orthoferrite samarium ferrite
functional: LAK
heat of formation: -2.84 eV atom⁻¹
experiment: formation enthalpy -1355 kJ/mol (298.15 K, solid-state electrochemical cells and DSC)

triclinic AgBiP<sub>2</sub>S<sub>6</sub> in P-1
functional: HSEsol
heat of formation: -0.33 eV atom⁻¹

beta-NaFeO2-type zinc germanium dinitride
functional: rVV10
heat of formation: -0.21 eV atom⁻¹

triclinic ruthenium tetraphosphide
functional: r2SCAN+rVV10
unit-cell parameter a: 4.722 angstrom
cell parameter along the b axis: 7.154 angstrom
lattice constant c: 7.532 angstrom
unit-cell parameter α: 111.09 deg
β: 90.37 deg
lattice angle γ: 100.52 deg
experiment: a = 4.713 Å (diffraction, on the paper's own axes)

hexagonal Sc<sub>5</sub>Sn<sub>3</sub> in P6<sub>3</sub>/mcm
functional: hybrid DFT (HSE06)
heat of formation: -0.75 eV atom⁻¹

β-Bi<sub>2</sub>Mo<sub>2</sub>O<sub>9</sub>
functional: vdW-DF2
heat of formation: -2.03 eV atom⁻¹

orthorhombic zirconium disilicide in Cmcm
functional: DFT-PBEsol
unit-cell parameter a: 3.674 angstrom
cell parameter along the b axis: 14.568 angstrom
lattice constant c: 3.656 angstrom
experiment: a = 3.698, b = 14.761, c = 3.665 Å (X-ray powder diffraction, on the paper's own axes)

monoclinic CsLaO<sub>12</sub>P<sub>4</sub> in P2<sub>1</sub>
functional: HSE06+D3
volume: 16.1 A^3/atom
experiment: volume 16.23 Å³/atom (293 K, diffraction)

D022 TaAl3 in I4/mmm
functional: vdW-DF3-opt2
heat of formation: -0.32 eV atom⁻¹
experiment: formation enthalpy -26.1 kcal/mol (298 K)

cubic Laves phase Al<sub>2</sub>Ca
functional: optB86b-vdW
aggregate shear modulus: 42.5 GPa
E<sub>iso</sub>: 103 GPa
isotropic transverse contraction ratio: 0.210
elastic constant C<sub>11</sub>: 117 GPa
elastic constant C<sub>12</sub>: 30.0 GPa
elastic constant C<sub>13</sub>: 30.0 GPa
experiment: Young's modulus 85.5 GPa (nanoindentation), C11 97 GPa

TlTiO(PO4) in Pna21
functional: r2SCAN+D3
remark: D3 may have made this false
total (electronic + ionic) dielectric constant: 25.4

orthorhombic Cl<sub>3</sub>HgTl in Pnma, r2SCAN+rVV10 optimized structure
functional: G0W0 and the Bethe-Salpeter equation, for the lowest exciton, which may be dark or indirect
calculated optical bandgap (E<sub>g</sub>^opt): 3.90 eV
experiment: band gap 2.74 eV (single crystal, 292 K, optical absorption edge)

cubic yttrium hexaboride in Pm-3m
functional: optB86b-vdW
longitudinal acoustic velocity (v<sub>L</sub>): 8.53 km/s
transverse acoustic velocity: 4.51 km/s
Θ<sub>D</sub>: 626 K
experiment: Debye temperature 706 K (CaB6-type cubic, single crystal, calorimetric, low-temperature specific heat)

monoclinic WO2 in P21/c
functional: r2SCAN+rVV10
net magnetic moment μ: 0.00 μB/atom

tetragonal FeO<sub>4</sub>Sb<sub>2</sub> in P4<sub>2</sub>/mbc
functional: PBE+D3
remark: D3 may have made this false; in its own antiferromagnetic order
net magnetic moment μ: 0.00 μB/atom

monoclinic BrInSb<sub>2</sub>Se<sub>4</sub> in C2/m
functional: r2SCANh
calculated electronic band gap: 1.76 eV
experiment: band gap 1.35 eV (UV-vis diffuse reflectance)